Computed values

r2SCAN+rVV10 predicts that Cs2RbAu3As2 (R-3m) has a magnetization M of 0.00 μB/atom. PBE0 predicts that calcium hexafluorotitanate (Fm$\bar{3}$m, No. 225) has a magnetization M of 0.00 μB/atom. r2SCAN+U gives manganese(III) fluoride (C2/c, No. 15) an average volume per atom of 12.7 A^3/atom. In the lab, it shows a volume of 12.55 Å³/atom (diffraction). DFT-PBE predicts that CoCrGaNi (F$\bar{4}$3m, No. 216) has an average volume per atom of 12.1 A^3/atom. r2SCANh gives Ag$_2$BGaS$_4$ (I$\bar{4}$, No. 82) a magnetization M of 0.00 μB/atom. DFT-r2SCAN predicts that FeGaPtRh (I$\bar{4}$m2, No. 119) has a volumetric mass density of 12.69 g/cm3, a formation energy with respect to competing phases of 9 meV per atom, a cohesive energy of 5.18 eV/atom and a DOS at the Fermi level of 0.23 per eV per atom. r2SCAN+U gives CsFeK$_2$O$_4$ (Fmm2, No. 42) a volumetric mass density of 3.56 g/cm3. DFT-r2SCAN predicts that GdCuAu (Pnma) has a shear modulus of elasticity of 22.3 GPa and a Young's modulus (Y) of 62.1 GPa. r2SCAN+U gives MnSO3F2 (P-1) a largest atomic magnetic moment of 4.15 μ_B, a volume magnetization μ$_{0M}$ of 0.00 T and an energy gain of the FM state over the most stable alternative spin configuration of -2 meV per magnetic atom. DFT-HSE06 gives delafossite AgLuO$_2$ a magnetization M of 0.00 μB/atom. DFT-r2SCAN predicts that As$_2$Ir$_2$Th (P4/nmm, No. 129) has a volumetric mass density of 13.76 g/cm3, a formation energy with respect to competing phases of 34 meV per atom, a cohesive energy of 6.05 eV/atom and a DOS at the Fermi level of 0.29 per eV per atom. DFT-r2SCAN gives Sc2AlSi2 (Immm) a volumetric mass density of 3.29 g/cm3, a formation energy with respect to competing phases of 11 meV per atom, a cohesive energy of 4.92 eV/atom and a DOS at the Fermi level of 0.47 per eV per atom. DFT-HSE06 gives lithium cyanide (P6$_3$mc, No. 186) a formation energy per atom of -0.25 eV/atom. As measured, LiCN (Pnma) has a formation enthalpy of -121 kJ/mol, or -0.418 eV/atom. r2SCAN+D4 gives Br$_5$Cl$_3$Nb$_2$ (Cc, No. 9) a volumetric mass density of 4.17 g/cm3 and a formation energy with respect to competing phases of 53 meV per atom. DFT-r2SCAN gives Au$_2$HfNi$_3$ (Pmn2$_1$, No. 31) a magnetization M of 0.00 μB/atom. DFT-PBE predicts that sodium cyanate (P2$_1$2$_1$2$_1$, No. 19) has an average volume per atom of 17.3 A^3/atom. DFT-PBE predicts that CaCo2P2 (I4/mmm) (no spin) has a calculated electronic band gap of 0.00 eV. DFT-r2SCAN gives As$_4$Ti$_2$W$_3$ (P4$_2$/m, No. 84) a formation energy per atom of -0.47 eV/atom. DFT-r2SCAN predicts that F$_4$Ge$_3$O$_4$ (P2/m, No. 10) has a volumetric mass density of 5.10 g/cm3, a formation energy with respect to competing phases of 32 meV per atom and a cohesive energy of 4.52 eV/atom. r2SCAN+U gives manganese(II) oxide (P6$_3$/mmc, No. 194) a volumetric mass density of 5.36 g/cm3 and a formation energy with respect to competing phases of 29 meV per atom. When MnO (manganosite, Fm-3m) is measured, the density is 5.44 g/cm³. DFT-r2SCAN predicts that H$_6$Mo$_2$Ti (Immm, No. 71) has a bulk modulus K of 192 GPa. an optimally tuned hybrid with spin-orbit coupling gives Cu$_3$KTe$_2$ (C2/m, No. 12) a calculated electronic band gap of 1.22 eV. DFT-r2SCAN gives RhSnTa (F$\bar{4}$3m, No. 216) a volumetric mass density of 11.47 g/cm3, a formation energy with respect to competing phases of -109 meV per atom and a cohesive energy of 6.03 eV/atom. DFT-HSE06 gives ZnZr2N2Cl4 (Pmm2) a calculated smallest direct gap of 3.09 eV. r2SCAN+rVV10 gives ClPd$_3$Se$_5$ (P$\bar{1}$, No. 2) a volumetric mass density of 6.31 g/cm3, a formation energy with respect to competing phases of 24 meV per atom and a cohesive energy of 3.51 eV/atom. a study of an altermagnet's splitting in HSE06 (with r2SCAN's k-mesh correction) gives natrochalcite Cu$_2$H$_3$NaO$_{10}$S$_2$ (remark: from a coarse k-mesh) a HSE06 mean altermagnetic band splitting of 0.036 eV. r2SCAN+U predicts that Rb2CuMnF6 (I4/mmm) has a largest atomic magnetic moment of 4.09 μ_B, a volume magnetization μ$_{0M}$ of 0.32 T and an energy gain of the FM state over the most stable alternative spin configuration of 1 meV per magnetic atom. HSE06 under pressure (with r2SCAN's cells and pressures) predicts that pyrite iron disulfide (Pa$\bar{3}$, No. 205) has a volume deformation potential a$_V$ of the HSE06 gap of 3.00 eV and a HSE06 volume deformation potential of the minimum direct band gap of 3.00 eV. DFT-r2SCAN predicts that Cl$_4$CsHgRb (Ama2, No. 40) has a magnetization M of 0.00 μB/atom. DFT-r2SCAN predicts that Ba2Ca3AuBi3 (P63/mcm) (no spin) has a calculated electronic band gap of 0.00 eV. r2SCAN+rVV10 gives Ac$_3$SbSe$_3$ (R3c, No. 161) a volumetric mass density of 7.96 g/cm3, a formation energy with respect to competing phases of 0 meV per atom and a cohesive energy of 5.33 eV/atom. DFT-r2SCAN predicts that α-palladium(II) chloride has a magnetization M of 0.00 μB/atom.